First-principles data

PBE run on CrMnTe2 [R3m], (11-20) surface, 4.4 Å film finished: specific surface energy = 0.27 J/m2
PET-MAD-S 1.6 (machine-learned potential) run on Ba3C [#162], V_Ba[0], Ba-rich environment, 24 atoms per supercell finished: E_f = 1.44 eV
LAK run on Al6Te3SeS2, sheet (remark: doubtful: it includes the strain energy of another functional's geometry) finished: enthalpy of mixing from the two-dimensional end members Al2TeSe and Al2TeS of the same structure type = -2.108 meV per atom
B3LYP run on Ba2GaTaO6 [#225], In_Ba, 1/8 substitution finished: calculated widest DOS gap near the Fermi level E_F = 2.797 eV, calculated HOMO-LUMO gap = 1.341 eV, total spin magnetic moment of the cell = 0.988 μB, max. atomic spin moment m_s = 0.513 μB
PBEsol run on SnPb3O4, 2D sheet (remark: doubtful) finished: E_vac − E_VBM = 5.03 eV
SevenNet-l3i5 (machine-learned potential) run on SnGeSi4O12 [#5] finished: isotropic aggregate V_S = 2.965 km s⁻¹, Debye temperature from elastic wave velocities = 401.2 K
vdW-DF-cx run on fcc nickel finished: volume per atom = 10.4 Å³ per atom [observed: volume = 10.94 Å³/atom (293 K, diffraction)]
PBE run on PtSeTe [P3m1], sheet, 2 layers (remark: doubtful) finished: vacuum work function = 5.05 eV
PET-OMat-S (machine-learned potential) run on In6As4SbP [#8] finished: volume per atom = 30.2 Å³ per atom
PBEsol run on Ni2B [I4/mcm], neutral B-on-Ni antisite, 24-atom cell, B-rich finished: E_f = 0.99 eV
LDA run on In3GaTe2Se2 [#5], (100) slab, t_film = 12.2 Å (remark: doubtful: the cells may differ in a second way, such as a distortion that only some of them made, so their differences needn't come from the stated change) finished: E_vac − E_VBM = 5.24 eV
HSE06@PBE run on Mo2S3Se [#187], V_S[0] (site 2 of 3), 36 atoms/cell finished: calculated widest DOS gap near the Fermi level E_F = 0.615 eV, calculated HOMO-LUMO gap = 0.615 eV [observed: Mo2S3Se (alloy, P63/mmc): optical gap = 1.79 eV (1 layer, photoluminescence)]
PBE run on WSi3C4 [P3m1], (11-20) surface, 7.8 Å film finished: mean nearest-neighbor separation = 1.860 Å, film thickness (nucleus to nucleus) = 6.571 Å, shortest interatomic distance = 1.762 Å
PBEsol run on LaLuO3 (lanthanum lutetium oxide) [#164], V_Lu[0], 30 atoms/cell finished: total spin magnetic moment of the cell = 2.998 μB, max. atomic spin moment m_s = 0.244 μB
PBEsol run on Al2CTe [R3m], (11-20) surface, 5.4 Å film finished: CBM depth below vacuum = 4.26 eV
LDA run on PbI2 [Cmce] finished: average electron effective mass = 0.30 m_e
AM05 run on Ru5Pt3 [Pmm2] finished: electronic DOS in a window of about ±0.4 eV centered on the Fermi energy = 1.196 states/eV per atom
PBEsol run on SnSi2CGe2 [#156] finished: B_0 = 91 GPa
B3LYP run on Mg4HfTiO8 [#17], V_Mg[0] (site 2 of 3), 28 atoms/cell finished: calculated widest DOS gap near the Fermi level E_F = 3.007 eV, calculated HOMO-LUMO gap = 0.000 eV, total spin magnetic moment of the cell = 2 μB, max. atomic spin moment m_s = 0.546 μB
PBE run on CuPt-ordered Ga2AsSb [#160] (remark: doubtful) finished: electronic DOS in a window of about ±0.2 eV centered on the Fermi energy = 0.017 states/eV per atom
r2SCAN run on L10 CoPt, (110) slab, t_film = 7.6 Å (remark: doubtful: it includes the strain energy of another functional's geometry) finished: specific surface energy = 2.30 J/m2
PBE run on TiNbN2 [P-6m2], (11-20) surface, 8.8 Å film (remark: doubtful: the run may have ended in a false, metastable or unconverged electronic or spin state) finished: magnetic moment = 0.09 μB per atom
LDA run on MnAu4 [#87], (110) slab, t_film = 13.6 Å finished: magnetic moment = 0.83 μB per atom
PBEsol run on HfTiN2 [P4/mmm], under +2% of biaxial strain in the (001) plane finished: electronic DOS in a window of about ±0.4 eV centered on the Fermi energy = 0.406 states/eV per atom
PBE run on Fe2PtNi [#47] finished: electronic DOS in a window of about ±0.2 eV centered on the Fermi energy = 0.593 states/eV per atom, mean magnitude of the group velocity on the Fermi surface = 4.392 10⁵ m/s, spin polarization near the Fermi level = -46.37 %, max. atomic spin moment m_s = 2.753 μB
PBEsol run on fcc cobalt metal, (001) slab, t_film = 8.7 Å finished: electronic DOS in a window of about ±0.2 eV centered on the Fermi energy = 1.166 states/eV per atom, spin polarization near the Fermi level = -74.85 %, max. atomic spin moment m_s = 1.855 μB
r2SCAN run on Cu, (111) film, about 8 Å thick finished: vacuum work function = 4.77 eV
r2SCAN run on W3Mo2Si10 [#69], (010) slab, t_film = 7.8 Å (remark: doubtful) finished: electronic DOS in a window of about ±0.2 eV centered on the Fermi energy = 0.459 states/eV per atom
LDA run on ThCr2Si2-type LaPd2As2 finished: electronic DOS in a window of about ±0.4 eV centered on the Fermi energy = 0.337 states/eV per atom
MS2 run on Sc2AlN3 [Immm], neutral Li interstitial, 30-atom cell, from the pure elements (remark: doubtful: it includes the strain energy of another functional's geometry) finished: E_f = 2.49 eV
SevenNet-l3i5 (machine-learned potential) run on Rb2SnBr2Cl4 [I4/mmm] finished: heat of formation = -1.45 eV atom⁻¹
PBEsol run on Hg3Zn2CdS3Se3 [#157], (10-10) slab, t_film = 6.2 Å finished: specific surface energy = 0.28 J/m2